First-principles data

Task: estimate the r2SCAN+U result for Mg3 O5 V2 in R-3m, rhombohedral.
Answer: incompressibility 173 GPa

Task: estimate the r2SCAN+U result for Mn1 O4 V1 in Imma, orthorhombic.
Answer: incompressibility 129 GPa

Q: What does r²SCAN give for Fe7CoRh6 in P4/mmm?
A: The incompressibility is 211 GPa.

Q: What does r²SCAN give for Fe1 Mn1 Pt2 in P4/mmm, tetragonal?
A: The incompressibility is 194 GPa.

Task: estimate the r²SCAN result for Bi2 Mg1 O8 Pb1 in P2, monoclinic.
Answer: incompressibility 132 GPa

Task: estimate the r2SCAN+rVV10 result for NiScGa2S5 in P3m1.
Answer: incompressibility 47 GPa

Q: What does r²SCAN give for As1 Ca3 P1 in Ibca, orthorhombic?
A: The incompressibility is 40 GPa.

Task: estimate the PBEsol result for Hf1 La4 N7 Ni1 Ti1 in P42mc, tetragonal.
Answer: incompressibility 135 GPa

Q: What does r²SCAN give for C1 In1 Lu3 in Pm-3m, cubic?
A: The incompressibility is 94 GPa.

Task: estimate the r2SCAN+rVV10 result for As6 N7 O7 Sb1 Th14 in P3, trigonal.
Answer: incompressibility 136 GPa

Q: What does r²SCAN give for Ca1 Fe1 Sn3 in Pm-3n, cubic?
A: The incompressibility is 55 GPa.

Task: estimate the r²SCAN result for CoTi2Se4 in C2/m.
Answer: incompressibility 71 GPa

Task: estimate the r²SCAN result for SrMn2As2 in I4/mmm.
Answer: incompressibility 51 GPa

Q: What does r2SCAN+rVV10 give for Bi2 Cd1 In1 Na1 in P2/m, monoclinic?
A: The incompressibility is 33 GPa.

Q: What does r²SCAN give for Co3 In4 Rh1 in Im-3m, cubic?
A: The incompressibility is 119 GPa.

Task: estimate the PBEsol result for Co1 Pd2 Te2 in Ibam, orthorhombic.
Answer: incompressibility 125 GPa

Task: estimate the r²SCAN result for K2 Mo3 Na2 O12 V1 in Fmmm, orthorhombic.
Answer: incompressibility 205 GPa

Q: What does r²SCAN give for C3 Ta4 in P4122, tetragonal?
A: The incompressibility is 272 GPa.

Task: estimate the r²SCAN result for Al2 Be1 O7 Y2 in P-421m, tetragonal.
Answer: incompressibility 144 GPa

As measured, BaS (Fm-3m) has a bulk modulus of 39.42 GPa (powder).
Q: What does r2SCAN+rVV10 give for B1 barium monosulfide?
A: The incompressibility is 47 GPa.

Task: estimate the r²SCAN result for Al2 Cu2 Nb1 Sc1 in I-42d, tetragonal.
Answer: incompressibility 116 GPa

Task: estimate the r2SCAN+U result for Ac2 Mn1 Ni1 O6 in Fm-3m, cubic.
Answer: incompressibility 185 GPa

Q: What does PBEsol give for Co2 Cu2 H5 Ni6 in P-3m1, trigonal?
A: The incompressibility is 211 GPa.

Task: estimate the r²SCAN result for La1 Mo1 N3 in Pna21, orthorhombic.
Answer: incompressibility 153 GPa